Compound, Space group, Functional, Result, expt.
orthorhombic Fe2MgO4, "Imma, orthorhombic", optB86b-vdW, cell length a 5.868 Å; b lattice parameter 5.962 Å; lattice parameter c 8.287 Å, -
monoclinic V4Ba2Te3O18, "C2/c, monoclinic", HSE06+D3, cell length a 19.622 Å; b lattice parameter 5.535 Å; lattice parameter c 14.665 Å; unit-cell angle β 98.97 °, -
filled skutterudite Ru4EuSb12, -, PBE0, cell length a 9.280 Å, a = 9.282 Å (filled skutterudite)
Ce6Si4S17, P-1, BLYP, cell length a 9.316 Å; b lattice parameter 10.235 Å; lattice parameter c 14.735 Å; unit-cell parameter α 82.30 °; unit-cell angle β 87.32 °; lattice angle γ 88.49 °, -
cubic Rh3Ce, "Pm-3m, cubic", r2SCANh, cell length a 4.016 Å, a = 4.023 Å (diffraction)
stephanite (Ag5SbS4), -, rev-vdW-DF2, cell length a 7.816 Å; b lattice parameter 12.312 Å; lattice parameter c 8.653 Å, "a = 7.873, b = 12.467, c = 8.583 Å (diffraction, on the paper's own axes)"
L21 AlHfNi2, -, BLYP, cell length a 6.166 Å, a = 6.08 Å
α-SnSe, -, AM05, cell length a 11.446 Å; b lattice parameter 4.146 Å; lattice parameter c 4.428 Å, "a = 11.497, b = 4.151, c = 4.452 Å (powder XRD, on the paper's own axes)"
hexagonal InTi2C, "P6_3/mmc, hexagonal", SCAN, cell length a 3.125 Å; lattice parameter c 14.057 Å, "a = 3.13, c = 14.06 Å (MAX phase)"
n = 2 Ruddlesden–Popper Ti2Sr3O7, -, r2SCAN meta-GGA, cell length a 3.902 Å; lattice parameter c 20.343 Å, "a = 3.899, c = 20.31 Å (X-ray and neutron powder diffraction)"
alpha-ThC2, -, rev-vdW-DF2, cell length a 6.709 Å; b lattice parameter 4.243 Å; lattice parameter c 6.694 Å; unit-cell angle β 103.87 °, "a = 6.691, b = 4.231, c = 6.744 Å (monoclinic C2/c, powder, on the paper's own axes)"
tetragonal InNd4SbS9, "P4_32_12, tetragonal", LAK, cell length a 10.354 Å; lattice parameter c 28.366 Å, "a = 10.072, c = 27.829 Å (293 K, diffraction)"